PBE+D3(BJ) gives Sn<sub>2</sub>VS<sub>6</sub> [P-3m1] (-1% biaxial strain in the (0001) plane) an average volume per atom of 20 Å^3/atom.
PBE predicts that Ga<sub>2</sub>LuYO<sub>6</sub> [I-42m] has a calculated E<sub>gap</sub> of 3.7 eV.
CHGNet 0.3.0 (machine-learned potential) predicts that Al<sub>2</sub>Ga<sub>4</sub>N<sub>3</sub>P<sub>3</sub> [P3m1] (+2% biaxial strain in the (0001) plane, other dimensions held) has a strain energy of 6.718 meV/atom and an average in-plane stress (tensile positive) of 3.368 GPa.
WC gives wurtzite gallium(III) phosphide [P6<sub>3</sub>mc] (+1.5% uniaxial strain along [1-100]) a CBM effective mass of 0.17 mₑ. Experimentally, GaP (F-43m) has an electron mass of 0.25 m_e (n-type, cyclotron mass, B along [100], pulsed-field cyclotron resonance).
PBEsol predicts that CuIn2Sn2 [C2/c] (-4.5% uniaxial strain along [010]) has a cell parameter a of 6.362 Å, a b of 11.27 Å, a lattice constant c of 6.297 Å, a crystal density of 7.819 g/cm³, a ⟨d<sub>NN</sub>⟩ of 2.704 Å and a shortest center-to-vertex distance in the Sn coordination polyhedron of 2.676 Å.
MACE-MPA-0 (machine-learned potential) gives Lu2ZnS4 [Fd-3m] a v<sub>L</sub> (polycrystal) of 4.380 km s⁻¹, a transverse acoustic velocity v<sub>T</sub> in polycrystalline form of 2.296 km s⁻¹ and an elastic Debye temperature θ<sub>D</sub> of 269.9 K.
LDA gives monoclinic hafnium dioxide a cell parameter a of 5.037 Å, a b of 5.128 Å, a lattice constant c of 5.198 Å, a crystal density of 10.56 g/cm³, a ⟨d<sub>NN</sub>⟩ of 2.054 Å and a conventional-cell β of 99.59 degrees. In the lab, HfO2 (P21/c) shows a = 5.117, b = 5.175, c = 5.291 Å (on the paper's own axes) and a density of 10.3 g/cm³ (monoclinic, powder).
PBEsol gives VNb<sub>3</sub>O<sub>8</sub> [Cmmm] (-3% uniaxial strain along [010]) (remark: not the ground state) a net spin moment of 0.3 μ_B/atom.